{"compound": "Li4Cr3MnO8", "space_group": "P-1", "method": "PBE+U", "largest local magnetic moment (spin contribution) [Bohr magnetons]": 3.840}
{"compound": "MnZn2S3", "space_group": "No. 119", "method": "DFT (PBE)", "largest local magnetic moment (spin contribution) [Bohr magnetons]": 4.421}
{"compound": "TiVPb3", "space_group": "Cmce", "method": "DFT (PBE)", "largest local magnetic moment (spin contribution) [Bohr magnetons]": 1.090}
{"compound": "BiMn2ScO6", "space_group": "R3", "system": "-0.8% biaxial strain in the (0001) plane", "method": "DFT (PBE)", "largest local magnetic moment (spin contribution) [Bohr magnetons]": 3.986, "ΔE vs. the undeformed cell [meV/atom]": 1.435, "average in-plane stress (tensile positive) [GPa]": -2.295}
{"compound": "Sr2GdMn3O7", "space_group": "No. 47", "method": "PBE+U", "largest local magnetic moment (spin contribution) [Bohr magnetons]": 6.850}
{"compound": "Bi2CrO5", "space_group": "No. 36", "method": "r2SCAN meta-GGA", "largest local magnetic moment (spin contribution) [Bohr magnetons]": 1.940}
{"compound": "FeN", "space_group": "No. 225", "method": "DFT (PBE)", "remark": "not the ground state; doubtful", "largest local magnetic moment (spin contribution) [Bohr magnetons]": 1.988, "Poisson's ratio (Voigt–Reuss–Hill average)": 0.160, "longitudinal wave velocity of the polycrystalline aggregate [km/s]": 5.015, "S-wave velocity of the polycrystalline material [km/s]": 3.190, "θ_D from elastic constants [K]": 516.7}
{"compound": "CrTaO4", "space_group": "No. 65", "system": "-3% biaxial strain in the (001) plane", "method": "DFT (PBEsol)", "largest local magnetic moment (spin contribution) [Bohr magnetons]": 2.646}
{"compound": "Rb2Fe2ZnO4", "space_group": "No. 15", "method": "r2SCAN meta-GGA", "largest local magnetic moment (spin contribution) [Bohr magnetons]": 3.480}
{"compound": "NiAs-type MnSe", "space_group": "No. 194", "system": "+2% biaxial strain in the (0001) plane", "method": "r2SCAN meta-GGA", "largest local magnetic moment (spin contribution) [Bohr magnetons]": 4.360, "ΔE vs. the undeformed cell [meV/atom]": 6.555, "average in-plane stress (tensile positive) [GPa]": 2.623}
{"compound": "LiFeI4", "system": "nanosheet", "method": "MS2", "largest local magnetic moment (spin contribution) [Bohr magnetons]": 2.929}
{"compound": "Ca3Ni3In", "space_group": "No. 62", "method": "DFT (PBE)", "largest local magnetic moment (spin contribution) [Bohr magnetons]": 0.000}
{"compound": "Mn2Co4SnSb", "space_group": "No. 166", "method": "LDA (VWN)", "largest local magnetic moment (spin contribution) [Bohr magnetons]": 3.074}
{"compound": "cubic Laves phase TaCo2", "method": "DFT (PBE)", "largest local magnetic moment (spin contribution) [Bohr magnetons]": 0.367}
{"compound": "Sr2TiCoO6", "space_group": "No. 123", "system": "+3% uniaxial strain along [001]", "method": "DFT-LDA", "remark": "doubtful: the k-mesh, or the interpolation on it, may be too coarse", "largest local magnetic moment (spin contribution) [Bohr magnetons]": 1.268}
{"compound": "VAsBr", "space_group": "No. 65", "method": "DFT (PBEsol)", "remark": "doubtful: differences from other cells or methods may come from unequal k-meshes, smearings or other settings", "largest local magnetic moment (spin contribution) [Bohr magnetons]": 1.546}
{"compound": "Sr2Ca2V3O10", "space_group": "No. 139", "method": "r2SCAN meta-GGA", "largest local magnetic moment (spin contribution) [Bohr magnetons]": 1.030}
{"compound": "H4MnO2Cl2", "space_group": "C2/m", "method": "DFT (PBE)", "largest local magnetic moment (spin contribution) [Bohr magnetons]": 4.123}
{"compound": "Cs2NaFeF6", "space_group": "No. 225", "system": "-4.5% biaxial strain in the (001) plane", "method": "DFT (PBE)", "largest local magnetic moment (spin contribution) [Bohr magnetons]": 4.541}
{"compound": "MnPSe3", "space_group": "No. 148", "system": "at 4 GPa", "method": "DFT-LDA", "largest local magnetic moment (spin contribution) [Bohr magnetons]": 3.902, "expt.": "MnPSe3 (R-3) at ambient pressure: ordered moment = 4.74 μB (for Mn, 4.2 K, neutron powder diffraction)"}
{"compound": "LuAgNi6O8", "space_group": "No. 148", "method": "r2SCAN meta-GGA", "largest local magnetic moment (spin contribution) [Bohr magnetons]": 0.100}
{"compound": "Gd2AuGa7", "space_group": "No. 99", "method": "PBE+U", "largest local magnetic moment (spin contribution) [Bohr magnetons]": 6.940}
{"compound": "MnSO3F", "space_group": "No. 14", "method": "PBE+U", "largest local magnetic moment (spin contribution) [Bohr magnetons]": 4.540}
{"compound": "CaVSnO5", "space_group": "C2/c", "method": "PBE+U", "largest local magnetic moment (spin contribution) [Bohr magnetons]": 1.020}
{"compound": "CsMnI3", "space_group": "P63/mmc", "method": "DFT (PBE)", "largest local magnetic moment (spin contribution) [Bohr magnetons]": 4.224, "expt.": "ordered moment = 3.7 μB (powder, for Mn, neutron diffraction)"}
{"compound": "La3TiAl2O9", "space_group": "No. 123", "method": "r2SCAN meta-GGA", "remark": "doubtful", "largest local magnetic moment (spin contribution) [Bohr magnetons]": 0.588}
{"compound": "KCrS2", "space_group": "No. 166", "system": "spins ferromagnetic", "method": "WC", "largest local magnetic moment (spin contribution) [Bohr magnetons]": 3.126, "expt.": "KCrS2 (R-3m): ordered moment = 3.04 μB (for Cr, powder neutron diffraction)"}
{"compound": "NaCr3O2F6", "space_group": "No. 14", "method": "r2SCAN meta-GGA", "largest local magnetic moment (spin contribution) [Bohr magnetons]": 2.870}
{"compound": "Sr2CoAl3O8", "space_group": "No. 4", "method": "r2SCAN meta-GGA", "largest local magnetic moment (spin contribution) [Bohr magnetons]": 2.990}
{"compound": "ordered MnSe0.5Te0.5", "space_group": "No. 10", "method": "rSCAN", "largest local magnetic moment (spin contribution) [Bohr magnetons]": 4.269}
{"compound": "4H-BaMnO3", "method": "DFT (PBEsol)", "remark": "not the ground state", "largest local magnetic moment (spin contribution) [Bohr magnetons]": 2.388, "expt.": "BaMnO3 (P63cm): ordered moment = 1.31 μB (for Mn, at 1.7 K, by neutron diffraction, on a powder)"}
{"compound": "PbV3O4F6", "space_group": "No. 225", "method": "PBE+U", "largest local magnetic moment (spin contribution) [Bohr magnetons]": 1.120}